First-principles data

When the AlNi₄Ti₂Ge(1 1 2) surface in P4/mmm, No. 123 (no spin) is calculated with r²SCAN, the surface energy σ is 1.8 J m-2.

We ran r²SCAN on the (211) surface of Li4Ca2Cu6As4S13 in I-42m (remark: may be polar) and found that its surface energy σ is 0.4 J m-2.

We ran r²SCAN on the SnGa₃Co₄(1 1 0) surface in Im3̄m, No. 229 (remark: on the CoGa side of (110), next to Co) and found that its dissociation barrier of adsorbed H₂ (r2SCAN) is 0.08 eV, its E_TS for H₂ dissociation in r2SCAN is -0.32 eV and its r2SCAN energy of H₂ fragments coadsorbed on neighboring sites is -0.51 eV.

We ran r²SCANh on La16In14HfRuO48 in P-1 and found that its V/N is 14 A^3/atom.

We ran r²SCAN on Mo₆Li₃NaSe₈ in R3̄, No. 148 and found that its net spin moment is 0.0 μB/atom.

We ran r²SCAN on niobia (Nb₂O₅) in Pmmn, No. 59 and found that its V/N is 14 A^3/atom. In the lab, Nb2O5 (C2/c) shows a volume of 11.91 Å³/atom (diffraction).

When ZnRa₂TeO₆ in P6₃mc, No. 186 is calculated with DD-r²SCANH with spin-orbit coupling, the smallest vertical gap relative to the band gap E_g, both from DD-r2SCANH is 0.00 eV.

When Ta₃Bi₂Rb₂CsO₁₂ in R3̄m, No. 166 is calculated with r²SCAN, the percentage of total facet area from the dominant form in the equilibrium morphology is 77 %, the equilibrium crystal shape (ECS) flatness is 6.29, the Wulff shape elongation is 1 and the 5 nm particle formation energy is -2.360 eV per atom.

When HfNiLa₂O₆ in P2₁/c, No. 14 is calculated with r²SCAN+U+rVV10, without spin-orbit coupling, at 300 K, the electron effective mass for density of states calculations is 11.29 m_0 and the valence-band DOS effective mass is 13.77 m_0.

When CsHf3Ta2B12 in Pbcm is calculated with r²SCAN, the formation energy is -0.8 eV per atom.

We ran r²SCAN, against HSE06's band edges on gold at an interstitial site (Auᵢ) in MgY₂GeO₆ in P2₁/c, No. 14 and found that its donor depth below E_c is 1.99 eV, its acceptor transition level relative to the valence band maximum is 4.72 eV and its energy separation between the deepest defect level and the nearest band edge is 1.99 eV.

When the AlRuLu(1 1 0) surface in Cmcm, No. 63 is calculated with RPBE, the ΔE_ads of undissociated N₂ at the RPBE level is -0.23 eV.

When CuGaSeS in I212121 is calculated with r²SCAN, the mean sound velocity (Debye average) is 2.93 km s⁻¹, the maximum speed of sound in any direction is 5.31 km s⁻¹, the min. single-crystal sound speed (all directions) is 2.07 km s⁻¹, the polycrystalline acoustic impedance is 25.0 MRayl and the minimum lattice thermal conductivity at 300 K (Cahill model) is 0.71 W m⁻¹ K⁻¹.

When calcia (CaO) (no spin) is calculated with r²SCAN, the V/N is 14 A^3/atom. In the lab, CaO (Fm-3m) shows a volume of 13.91 Å³/atom (diffraction).

We ran PBEsol against the same mixture relaxed again on MgLa₂Si₂ in P4/mbm, No. 127 (compare: mixture) and found that its PBEsol decomposition energy ΔE_decomp (compound minus competing-phase mixture) is -49 meV atom⁻¹.

When Ti₂ON₂ in P1, No. 1 is calculated with HSE, the calculated E_g^dir is 2.08 eV.